trigonal TiAlCN (P3m1, trigonal); LAK; calculated E<sub>gap</sub> 0.39 eV
L12 zirconium trialuminide; PBEsol; volumetric mass density 4.238 g/cm3; mean NN distance 2.878 angstrom; cell length a 4.071 angstrom; Zr-site bond length averaged over the 12 nearest neighbours 2.878 angstrom; vs lab value: a = 4.073 Å (L1_2, metastable cubic phase); ZrAl3 (tetragonal, I4/mmm): density = 4.1 g/cm³
ZrCoAs (F-43m); AM05; lowest zone-centre optic mode frequency (negative when imaginary) 225.3 1/cm
NaSnAs (P63mc); PET-OMAD-S (machine-learned potential); bulk modulus B<sub>0</sub> 28 GPa
TiRu2Cu (P4/mmm); PET-OMat-S (machine-learned potential); isotropic shear modulus μ (Hill approximation) 83.56 GPa; Young's modulus (Voigt–Reuss–Hill average) 220.7 GPa; elastic stiffness constant C<sub>11</sub> 336.7 GPa; elastic stiffness constant C<sub>12</sub> 104.8 GPa; elastic stiffness constant C<sub>13</sub> 177.8 GPa; elastic stiffness constant C<sub>33</sub> 250.2 GPa
rhombohedral titanium niobium carbide (TiNbC) (R3m, rhombohedral); PBEsol (remark: without LO-TO splitting); top zone-centre optical mode 670 1/cm
rhombohedral CsO<sub>3</sub>Cl (R3m, rhombohedral), lattice parameters set to RbO<sub>3</sub>Cl values; PBEsol; electron band mass 1.29 m_e
face-centered cubic titanium, +0.8% isotropic strain within the (111) plane; PBEsol; bulk resistivity at room temperature 37.1 μΩ·cm; vs lab value: unstrained Ti (P63/mmc): resistivity = 41.7 μΩ cm (298 K, conductivity)
C15 HfZn2 (Fd-3m), +1.6% biaxial strain in the (001) plane, other dimensions held; revPBE; density of electronic states g(E) within roughly 0.2 eV on either side of the Fermi level 1.155 states/eV per atom; strain energy per atom 6.476 meV per atom; mean biaxial stress (tension positive) 3.651 GPa
trigonal magnesium antimonide; PBEsol; atomic volume 25.8 Å3/atom; vs lab value: volume = 26.18 Å³/atom (diffraction)
D022 vanadium trialuminide (I4/mmm, tetragonal); r2SCAN; atomic volume 14.4 Å3/atom
rock-salt sodium chloride (Fm-3m, cubic); SCAN; electron band mass 0.40 m_e